Simulation summary

At the HSEsol level, tetragonal BaO2 (space group I4/mmm) (-4.5% biaxial strain in the (110) plane, other dimensions held) shows a theoretical electronic band gap of 3.6 eV.
According to GW (G0W0@r²SCAN), Hf<sub>4</sub>Se<sub>4</sub>TeS<sub>3</sub> (space group P3m1, trigonal) has a theoretical electronic band gap of 1.3 eV.
According to rev-vdW-DF2, Te<sub>2</sub>Se (space group R3m, rhombohedral) (biaxial ε<sub>∥</sub> = +2.4%, (0001) plane) has a theoretical electronic band gap of 0.2 eV.
According to DSH, Zn<sub>5</sub>S<sub>3</sub>Te<sub>2</sub> (space group C2, monoclinic) ([010] axis strained by +3%, remaining dimensions unchanged) has a theoretical electronic band gap of 2.7 eV.
According to DFT-PBEsol, Cd<sub>7</sub>S<sub>4</sub>TeSe<sub>2</sub> (space group Cm, monoclinic) has a theoretical electronic band gap of 0.3 eV.
At the DFT-HSE06 level, Lu2CuAl3 (space group P3m1) shows a theoretical electronic band gap of 0.0 eV.
At the B3LYP+SOC level, BeMg3Te4 (space group I-42m) shows a theoretical electronic band gap of 3.5 eV.
At the vdW-DF3-opt1 level, AlAsSiS (space group P3m1, trigonal) shows a theoretical electronic band gap of 1.1 eV.
At the DFT (LDA) level, Sc2O2IBr (space group C2/m) shows a theoretical electronic band gap of 1.9 eV.
At the OFR2 level, intermetallic Al<sub>2</sub>Ir (space group C2/m, monoclinic) shows a theoretical electronic band gap of 0.0 eV.
At the DD-RSH-CAM level, Sr2SnO4 (space group Cmce) (-1% biaxial strain in the (100) plane) shows a theoretical electronic band gap of 6.4 eV. Experiment gives unstrained Sr2SnO4 (Cmce) an optical gap of 4.6 eV (roughly, at an unstated temperature, by optical absorption).
At the DFT-r2SCAN level, MoPdSe<sub>4</sub> (molybdenum palladium selenide) (space group P2<sub>1</sub>/c, monoclinic) shows a theoretical electronic band gap of 0.0 eV.
At the vdW-DF-cx level, intermetallic Ca<sub>3</sub>YLu<sub>2</sub>Ni<sub>6</sub> (space group Cmmm, orthorhombic) (cell parameters taken from Ca<sub>3</sub>YLu<sub>2</sub>Rh<sub>6</sub>) shows a theoretical electronic band gap of 0.0 eV.
According to PBEsol0, CdHg<sub>6</sub>Se<sub>7</sub> (cadmium mercury selenide) (space group R3m, rhombohedral) has a theoretical electronic band gap of 0.3 eV.
At the DFT (LDA) level, intermetallic HfZrRu<sub>2</sub>Bi<sub>2</sub> (space group P-4m2, tetragonal) shows a theoretical electronic band gap of 0.0 eV.
According to DFT (LDA), ScAlN2 (space group P-4m2) (-2% biaxial strain in the (001) plane) has a theoretical electronic band gap of 2.0 eV.